First-principles data

intermetallic MoRuNi (0 0 1) [C2/m, #12], 18.0 Å film / PBEsol / surface energy: 3.25 J/m²
Si2GeN4 (0 1 0) [P2_1/m, #11], 4.4 Å film / PBE / electron affinity: 5.18 eV
intermetallic Nb2W3Mo2 (1 0 0) [C2/m, #12], 14.8 Å film / LDA / calculated band gap: 0.00 eV
calcium tin tantalum oxide (CaSn3Ta4O14) [R-3m, #166] / LDA (remark: doubtful: it includes the strain energy of another functional's geometry) / formation energy: -2.75 eV per atom
LiTaO3 [C2/m] / PBEsol / volume: 11.9 Å³ per atom [expt.: LiTaO3 (R3c): volume 10.57 Å³/atom (293 K, diffraction)]
lanthanum indium nitride (LaIn2N3) [P-3m1, #164], neutral vacant La site (VLa), 24-atom cell, from the pure elements / r2SCAN+D4 (remark: doubtful: it includes the strain energy of another functional's geometry) / formation energy: 6.96 eV
indium gallium selenide (InGaSe2), nanosheet / PBE+D3(BJ) / ionization potential: 5.91 eV
Ge3C [P-4m2, #115] / PET-OMat-S (machine-learned potential) / energy of mixing from C and Ge in the Fd-3m structure: 507.8 meV/atom
willemite-II Si3N4 [I-43d] / PBE / density: 3.412 g/cm³ / mean distance to the nearest neighbour: 1.756 Å / lattice constant a: 6.488 Å / mean distance from Si to its 4 nearest neighbours: 1.756 Å [expt.: Si3N4 (amorphous): density 3.1 g/cm³ (298 K)]
wurtzite gallium nitride [P6_3mc, #186], neutral vacant N site (VN), 36-atom cell, N-rich / PET-OMat-S+D3(BJ) (machine-learned potential) / formation energy: 3.06 eV
yttrium niobate (0 0 1) [P2/c, #13], 10.5 Å film / HSE06@PBE / ionization potential: 8.38 eV
Au3CuSn4 [C2/m] / PBE / density of states within about 0.2 eV of the Fermi level: 0.345 states/eV per atom
intermetallic In3Sn (0 1 0) [Cm, #8], 11.0 Å film / PBEsol (remark: doubtful) / density of states within about 0.2 eV of the Fermi level: 0.247 states/eV per atom
lanthanum aluminum germanide, slab model of the (110) surface, about 8 Å thick, with Sn for the outermost Al / LDA / density of states within about 0.2 eV of the Fermi level: 0.454 states/eV per atom
LiCoOSe (11-20) [R3m, #160], 9.4 Å film / PBEsol / electron affinity: 4.59 eV
hafnium tantalum carbide (Hf2TaC3) [P-3m1, #164], neutral vacant C site (VC) (next to 3 Hf and 3 Ta), 24-atom cell / PBEsol / mean outward shift of the defect site's first shell of neighbours: 0.067 Å / largest shift of a host atom: 0.083 Å